DFT results

CuAu-type copper gallium disulfide was studied in r²SCAN+rVV10, where its volume equals 18 Å³/atom. As measured, CuGaS2 (I-42d) has a volume of 18.75 Å³/atom (diffraction).
Within r²SCAN, Hf3 Ni3 Sb4 in I-43d, no. 220 is found to have a density of 10.79 g/cm³, an energy above competing phases of 52 meV/atom and a cohesive energy of 4.93 eV/atom.